Q: What does PBE give for the (010) surface of CaCdZn [Ima2] (4.0 Å film)?
A: The work function Φ is 2.73 eV.

Q: What does PBE give for rhombohedral ordered Ge0.875Si0.125 [R3] (remark: doubtful)?
A: The density of states N(E) averaged over approximately EF ± 0.4 eV is 0.188 states/eV per atom.

Q: What does PET-MAD-S 1.6 (machine-learned potential) give for a neutral tin-site vacancy in half-Heusler AuMgSn (24 atoms per supercell, pure elements as reference)?
A: The E_f is 1.87 eV.

Task: estimate the LDA result for TiMo [Cmmm].
Answer: formation energy per atom -0.12 eV per atom

Task: estimate the PBE result for orthorhombic Hg2KO4Rb3 [Amm2] (remark: doubtful: it includes the strain energy of another functional's geometry).
Answer: ΔH_mix relative to K2HgO2 (I4/mmm) and Rb2HgO2 (I4/mmm) 6.128 meV/atom

Task: estimate the PBEsol result for the (010) surface of In4GaP4As [Cm] (4.1 Å film).
Answer: computed Eg^dir 1.649 eV

Task: estimate the PBEsol result for a neutral nitrogen-site vacancy in hexagonal ordered Ta0.5Nb0.5N [P-6m2] (36 atoms per supercell, pure elements as reference).
Answer: E_f 3.07 eV

Q: What does HSE06@PBE give for a 2D sheet of orthorhombic AsGeSe [Pnna] (N = 2 layers)?
A: The computed Eg^dir is 2.546 eV.

Q: What does PBEsol give for a neutral sodium-site vacancy (next to 3 Cl and 3 I) in monoclinic Cl4I2Li3Na3 [P2/m] (24 atoms/cell)?
A: The mean outward displacement of first-shell atoms from the defect site is -0.013 Å and the greatest distance moved by any host atom is 0.221 Å.

Task: estimate the PBE result for a (110)-oriented tetragonal B5LaP surface [P4mm] (t_film = 11.9 Å) (remark: doubtful: the cells may differ in a second way, such as a distortion that only some of them made, so their differences needn't come from the stated change).
Answer: surface energy γ 0.75 J/m²

Task: estimate the PBE result for monoclinic S2Se2Ta3 [Cm].
Answer: mean atomic volume 18.7 Å³/atom

Task: estimate the PBEsol result for alpha-GeTe.
Answer: lattice parameter along the a axis 4.161 Å, unit-cell edge length c 10.49 Å, ρ 6.341 g/cm3, average nearest-neighbor distance ⟨dNN⟩ 2.826 Å and average bond length from Te to its 6 closest atoms 2.979 Å
In the lab, GeTe (R3m) shows a = 4.165, c = 10.67 Å (rhombohedral distorted rocksalt, 309 K, hexagonal setting, neutron powder diffraction) and a density of 6.2 g/cm³ (rhombohedral, low-temperature, experimental density).

Task: estimate the r2SCAN result for a neutral S-on-Se antisite in Janus PtSSe [P3m1] (27-atom cell) (remark: doubtful).
Answer: density of states N(E) averaged over approximately EF ± 0.4 eV 0.151 states/eV per atom

Q: What does PBEsol give for a film, in (100) orientation, of O2Zr (around 7 angstroms thick, outermost oxygen swapped out for selenium)?
A: The VBM depth below vacuum is 5.45 eV.

Q: What does PBEsol give for monoclinic ordered In0.4Ga0.6As [C2]?
A: The K0 is 62 GPa.

Task: estimate the rev-vdW-DF2 result for a neutral Pt vacancy (site 1 of 3) in TiPt3Si4 [Pm] (32-atom cell).
Answer: density of states N(E) averaged over approximately EF ± 0.4 eV 0.479 states/eV per atom

Q: What does PET-OMat-S+D3(BJ) (machine-learned potential) give for a (11-20)-oriented trigonal AlGaInN3 surface [P3m1] (t_film = 9.1 Å)?
A: The surface energy γ is 1.91 J/m².

Q: What does PBEsol give for gallium at the zinc position in tetragonal NaSbZn [P4/nmm] (substituted fraction x = 1/8)?
A: The density of states N(E) averaged over approximately EF ± 0.4 eV is 0.122 states/eV per atom.

Q: What does PBEsol give for manganese at the iron position in rhombohedral AgFeO2 [R-3m] (x_Mn = 14.3%)?
A: The lattice parameter along the a axis is 2.821 Å, the unit-cell edge length c is 18.89 Å, the doped-site bond distance d_avg, averaged over the 6 nearest neighbours is 1.918 Å and the atomic volume change ΔΩ/Ω0 is 0.315 %.

Q: What does PET-OMat-S (machine-learned potential) give for monoclinic Cd3S3Se2Zn2 [Cm]?
A: The K0 is 54 GPa.

Q: What does PBE give for a (010)-oriented monoclinic ordered Ga0.25Al0.75N surface [Cm] (t_film = 7.8 Å)?
A: The conduction band minimum below the vacuum level is 3.14 eV.

Q: What does r2SCAN give for a (11-20)-oriented hexagonal NaPSn surface [P63mc] (t_film = 3.9 Å)?
A: The surface energy γ is 0.53 J/m².

Q: What does RPBE give for a sheet of SnGeSeTe [Pm] (2 layers) (remark: doubtful)?
A: The conduction band minimum below the vacuum level is 3.30 eV.

Q: What does PBE give for a (100)-oriented tetragonal ordered Zr0.5Hf0.5Se2 surface [I-4m2] (t_film = 10.5 Å)?
A: The conduction band minimum below the vacuum level is 5.23 eV.

Task: estimate the PET-MAD-S 1.6 (machine-learned potential) result for trigonal HfN3TiZr [P3m1].
Answer: formation energy per atom -1.94 eV per atom

Task: estimate the rev-vdW-DF2 result for a (001)-oriented scheelite LaNbO4 surface (t_film = 8.8 Å).
Answer: conduction band minimum below the vacuum level 3.09 eV

Task: estimate the PBE result for a (111)-oriented cubic Cu3Ni surface [Pm-3m] (t_film = 6.1 Å).
Answer: work function Φ 4.96 eV

Task: estimate the PBE+D3(BJ) result for a neutral K interstitial in K2NaCl3 [P-3m1] (under -1.2% of biaxial strain in the (0001) plane ({111} on the underlying cubic axes), 24-atom cell, from the pure elements) (remark: doubtful: it includes the strain energy of another functional's geometry).
Answer: E_f 1.77 eV

Q: What does MACE-MPA-0 (machine-learned potential) give for a neutral oxygen interstitial defect in WC-type NTa (supercell of 36 atoms, under nitrogen-rich conditions)?
A: The E_f is 0.53 eV.

Q: What does BLYP give for a (11-20)-oriented anti-CdCl2-type Cs2O surface (t_film = 10.3 Å)?
A: The computed energy band gap is 0.61 eV.
When Cs2O (R-3m) is measured, the band gap is 2.0 eV (n-type).

Q: What does PBE give for monoclinic Nb5O4S4Ta [Pm]?
A: The mean atomic volume is 16.9 Å³/atom.

Q: What does PET-OMat-S (machine-learned potential) give for a (110)-oriented tetragonal Al4Co2NiPt surface [P4/mmm] (t_film = 6.0 Å)?
A: The surface energy γ is 1.73 J/m².